First-principles data

With DFT-HSE06, we obtain for the (010) face of BiO8SbSc2 in Cmmm (t_film = 6.9 Å) a calculated VBM–CBM gap of 2.73 eV.
With r2SCAN+rVV10, we obtain for the (101) face of CrNi4 in I4/m (t_film = 8.7 Å) a calculated VBM–CBM gap of 0.00 eV.
Calculations on the (110) face of AgMg5Sn4 in P4/mmm (t_film = 7.0 Å) with DFT-HSE06 yield a calculated VBM–CBM gap of 0.00 eV.
Calculations on the (110) face of chalcopyrite As2BeGe (t_film = 11.4 Å) with DFT-PBEsol yield a calculated VBM–CBM gap of 0.24 eV.
With DFT-HSE06, we obtain for the (110) surface of Ti4FePd3 in P4/mmm (10.0 Å film) a calculated VBM–CBM gap of 0.00 eV.
Measurements on bulk AgAlS2 (chalcopyrite, I-42d) find a band gap of 3.13 eV. With GW (G₀W₀@PBE), we obtain for the (010) face of silver thioaluminate in Pna2_1 (t_film = 3.9 Å) a calculated VBM–CBM gap of 4.91 eV.
With r2SCAN+SOC, we obtain for Pd8AgZn2 in C2/m a calculated VBM–CBM gap of 0.00 eV.
As measured, GeS0.25Se0.75 (alloy, Pnma) has a band gap of 1.27 eV (nanostructure, diffuse reflectance). With DFT-HSE06, we obtain for a 2D slab of Ge4SSe3 in Cmc2_1 (layer count 1) a calculated VBM–CBM gap of 1.69 eV.
With DFT-HSE06, we obtain for a thin (110)-oriented layer of zirconium titanate (~7 Å thick ({100} of the parent tetragonal lattice), outermost O replaced by S) a calculated VBM–CBM gap of 1.97 eV.
With HISS, we obtain for the (100) face of Bi2SSc2Sr2 in I4/mmm (t_film = 7.3 Å) a calculated VBM–CBM gap of 0.00 eV.
With DFT-HSE06, we obtain for the (11-20) face of BiC2GeHf4 in P-6m2 (t_film = 8.3 Å) a calculated VBM–CBM gap of 0.00 eV.
Calculations on the (100) face of As2CoRhSr in I-4m2 (t_film = 3.9 Å) with HSE12 yield a calculated VBM–CBM gap of 0.00 eV.